First-principles data

Q: What does DFT-PBEsol give for Co4Pt3Ni (Immm, #71)?
A: The unit-cell parameter a is 3.603 Å, the unit-cell parameter b is 3.727 Å, the lattice parameter c is 14.69 Å, the density is 14.81 g/cm^3, the mean nearest-neighbour (NN) spacing is 2.522 Å and the separation of the closest pair of atoms is 2.484 Å.

Task: estimate the DFT (r2SCAN) result for lithium yttrium tungstate (LiYW2O8) (P2/c, #13).
Answer: unit-cell parameter a 4.973 Å, unit-cell parameter b 5.888 Å and lattice parameter c 10.89 Å
In experiments on LiYW2O8 (P2/c), a = 5.004 Å (single crystal, 300 K, single-crystal X-ray diffraction, on the paper's own axes).

Task: estimate the DFT (r2SCAN) result for RhNi3 (P63/mmc, #194).
Answer: unit-cell parameter a 5.082 Å, lattice parameter c 4.118 Å, density 10.06 g/cm^3, mean nearest-neighbour (NN) spacing 2.502 Å and separation of the closest pair of atoms 2.489 Å

Task: estimate the DFT-PBEsol result for a Hf atom occupying a Sc lattice site (5-fold site) in Sc2V2GeSi (P4mm, #99) (doped with 12.5% hafnium).
Answer: unit-cell parameter a 3.701 Å, lattice parameter c 7.117 Å, average of the 5 shortest interatomic distances from the doping site 2.737 Å and relative variation of the volume per atom -0.561 %